First-principles data

[r2SCAN] Ba2La4CuPtO10 (space group Cmmm): volume = 15.5 Å³/atom
[r2SCAN+rVV10] Na6PdI6Br2 (space group Fm-3m): formation energy = -1.26 eV/atom
[PBE] BiMgO2I (space group P4mm): density = 6.04 g/cm³, energy above competing phases = 72 meV/atom, cohesive energy = 3.89 eV/atom
[r2SCAN] CsCdTl3 (space group P4/mmm): formation energy = -0.09 eV/atom
[r2SCAN+rVV10] cubic NaIn5Se4S4 (space group F-43m): Young's modulus = 39 GPa
[G0W0@r2SCAN] monoclinic potassium germanium trichloride (KGeCl3) (space group P21/m), gap: G0W0, wavelength: 589, thickness: 500: theoretical band gap by G0W0 to which the spectrum is moved = 6.01 eV
[PBE] monoclinic Cm2Mo3Si4 (space group P21/c): volume = 17.1 Å³/atom
[HSE06+D3] tetragonal bismuth copper oxysulfide (BiCuOS) (space group P4/nmm): volume = 15.2 Å³/atom
[r2SCAN] orthorhombic SrGeF4 (space group Cmcm): volume = 15.8 Å³/atom
[r2SCAN] orthorhombic gallium niobate (GaNbO4) (space group Pnc2): bulk modulus = 200 GPa
[HSE06] rhombohedral La4Cu3ReO12 (space group R3m): band gap by HSE06 = 0.00 eV
[r2SCAN+rVV10] Na3Sr3GaP4 (space group P63mc): density = 3.14 g/cm³, energy above competing phases = -22 meV/atom, cohesive energy = 3.37 eV/atom
[r2SCAN] cubic HfAg2Cd (space group Fm-3m): volume = 18.6 Å³/atom
[r2SCAN] orthorhombic NaIr2B2 (space group Fddd): volume = 14.3 Å³/atom
[r2SCAN+U] orthorhombic Cs2MnP2O7 (space group Pmmn): density = 2.93 g/cm³, energy above competing phases = 74 meV/atom [lab value: Cs2MnP2O7 (Pnma): density = 3.775 g/cm³ (calculated from X-ray cell)]
[r2SCAN+D3] orthorhombic I (space group Cmce): theoretical band gap = 1.19 eV [lab value: band gap = 1.3 eV]
[HSE06] rhombohedral RbYO2 (space group R-3m): theoretical band gap = 5.16 eV
[r2SCAN] trigonal La2Ti3O9 (space group P-3m1): density = 5.37 g/cm³, energy above competing phases = 60 meV/atom, cohesive energy = 6.91 eV/atom
[r2SCAN+U] orthorhombic RbNiPO4 (space group Pna21): density = 3.80 g/cm³, energy above competing phases = 39 meV/atom
[r2SCAN] orthorhombic Pd3S (space group Cmcm): formation energy = -0.27 eV/atom
[r2SCAN+rVV10] KTlCl2 (space group P4/mmm): formation energy = -1.73 eV/atom
[rVV10] hexagonal hafnium tribromide (HfBr3) (space group P63/mcm): volume = 30.4 Å³/atom
[r2SCAN+U+rVV10] rhombohedral MnFeCl4 (space group R-3m) (remark: the magnetic order is undecided): largest atomic moment = 4.49 μB, magnetisation = 0.09 T, lead of parallel spins over the best other order = -1 meV per magnetic atom
[r2SCAN] orthorhombic Eu2Co3RuP4 (space group C222): density = 7.31 g/cm³, energy above competing phases = 12 meV/atom, cohesive energy = 4.78 eV/atom, states at Fermi level = 0.61 per eV per atom
[r2SCAN] monoclinic Hf2NiPt (space group P21/m), spin polarization neglected: density = 14.58 g/cm³, cohesive energy = 6.62 eV/atom, states at Fermi level = 0.525 per eV per atom
[r2SCAN] tetragonal titanium monotelluride (TiTe) (space group P4/nmm): density = 6.20 g/cm³, energy above competing phases = 44 meV/atom, cohesive energy = 4.25 eV/atom, states at Fermi level = 0.52 per eV per atom
[G0W0 with the Bethe-Salpeter equation (from r2SCAN)] tetragonal Zn2BeMoN4 (space group I-4): energy of the lowest direct exciton by G0W0 and the Bethe-Salpeter equation = 3.18 eV, theoretical binding energy of the exciton that the optical gap counts = 0.20 eV
[PBE] RbGd2AuO5 (space group P4/mbm): theoretical least direct gap = 1.61 eV
[r2SCAN] tetragonal ordered In0.2Ga0.8As0.8P0.2 (space group I-4): volume = 23.2 Å³/atom
[HSE06] monoclinic Cd3PI3 (space group Pm): theoretical least direct gap = 2.25 eV
[HSEsol] monoclinic Rb2Hg2PdCl8 (space group C2/m): volume = 27.8 Å³/atom [lab value: volume = 27.85 Å³/atom (diffraction)]
[r2SCAN] trigonal Gd2HgO4 (space group P-3m1): volume = 16.5 Å³/atom